We ran r2SCAN meta-GGA on ScRhAu2 intermetallic (P4/mmm) (+3% axial strain in the [110] direction) and found that its V/N is 16.7 Å3/atom.

When ZnHgS2 (P-4m2) is calculated with PET-OMat-S (machine-learned potential), the V/N is 23.4 Å3/atom.

When V2MoCu intermetallic (P4/nmm) is calculated with r²SCAN+D3(BJ), the V/N is 13.2 Å3/atom.

When magnesium bismuth zirconium oxide (MgBi2ZrO6) (R-3) is calculated with r2SCAN meta-GGA, the V/N is 13.7 Å3/atom.

When copper lead arsenide (CuPb2As3) (Cc) (under biaxial strain of -1.5% in the (010) plane) is calculated with DFT (PBEsol), the V/N is 26.6 Å3/atom.

We ran r2SCAN meta-GGA on B4N2AsP (Pm) (under 1.5 GPa pressure) and found that its V/N is 9.0 Å3/atom.

We ran HSE06 hybrid DFT on thallium cobalt chloride (TlCoCl3) (P63/mmc) (under biaxial strain of -2.4% in the (10-10) plane) and found that its V/N is 25.0 Å3/atom.

When Ta3NbAsBi3 (Cm) is calculated with DFT (PBEsol), the V/N is 21.0 Å3/atom.

We ran PET-OMat-S (machine-learned potential) on Al2C (P-3m1) and found that its V/N is 15.4 Å3/atom.

We ran r²SCAN+D3(BJ) on Mg2GaSn intermetallic (I4/mmm) and found that its V/N is 20.5 Å3/atom.

We ran DFT (PBEsol) on Ga2PSb (P-4m2) and found that its V/N is 24.1 Å3/atom.

We ran MS-PBEl on gallium vanadium oxide (GaVO4) (I41/amd) (under 6 GPa pressure) and found that its V/N is 10.8 Å3/atom.

We ran HSE06+D3(BJ) on ScSb3SeTe5 (Pm) and found that its V/N is 29.1 Å3/atom.

When AlSr2O3H (I4mm) (under biaxial strain of -3% in the (110) plane) is calculated with r²SCAN+rVV10, the V/N is 12.2 Å3/atom.

We ran r²SCAN0+SOC on ZrKAsO5 (C2/c) and found that its V/N is 14.4 Å3/atom.

We ran HSE06 hybrid DFT on Nb4Rh intermetallic (I4/m) and found that its V/N is 16.9 Å3/atom.

When tetragonal zircon VBiO4 (I41/amd) (under biaxial strain of +2.25% in the (001) plane) is calculated with DFT-LDA, the V/N is 14.4 Å3/atom. As measured, unstrained VBiO4 (I41/amd) has a volume of 14.63 Å³/atom (diffraction).

When Si3GeSn2 (Imm2) is calculated with PET-OMat-S (machine-learned potential), the V/N is 25.8 Å3/atom.

We ran HSE06 hybrid DFT on lanthanum yttrium iron silicide (LaY2Fe3Si6) (C2/m) and found that its V/N is 16.6 Å3/atom.

We ran PET-OMat-S (machine-learned potential) on Sr2Ru intermetallic (Fm-3m) and found that its V/N is 32.3 Å3/atom.

When strontium palladium antimonide (SrPdSb) (Cmcm) is calculated with r²SCAN+rVV10, the V/N is 27.0 Å3/atom.

When AgSc3As2Se2 (P-4m2) is calculated with HSE06 hybrid DFT, the V/N is 28.1 Å3/atom.

When ordered Mg0.25Zn0.75S (P-43m) (under biaxial strain of -1.5% in the (001) plane) is calculated with PET-MAD-S 1.6 (machine-learned potential), the V/N is 20.1 Å3/atom.

We ran DFT (PBEsol) on lanthanum manganese antimonide (La3MnSb) (P4mm) and found that its V/N is 27.3 Å3/atom.

We ran r2SCAN meta-GGA on TaCrSrBaO6 (F-43m) (under 4 GPa pressure) (remark: not the ground state) and found that its V/N is 12.4 Å3/atom.

When BaIr intermetallic (R-3m) (under 6 GPa pressure) is calculated with DFT (PBEsol), the V/N is 25.6 Å3/atom.

When Sc3Ni2Zn intermetallic (P4/mmm) (under biaxial strain of +2.4% in the (100) plane) is calculated with PET-OMat-S (machine-learned potential), the V/N is 17.2 Å3/atom.

We ran MS0 on Ta3WCo2 intermetallic (Fmm2) and found that its V/N is 14.6 Å3/atom.

When TaTe2H (R3m) is calculated with optB88-vdW, the V/N is 21.3 Å3/atom.

We ran r2SCAN meta-GGA on Cd2Hg3STe4 (Cm) and found that its V/N is 33.3 Å3/atom.

When ordered In0.5Ga0.25Al0.25Sb0.75P0.25 (Cm) is calculated with HSE06 hybrid DFT, the V/N is 29.6 Å3/atom.

We ran DFT (PBEsol) on AcK2SbSe4 (P2/m) and found that its V/N is 31.1 Å3/atom.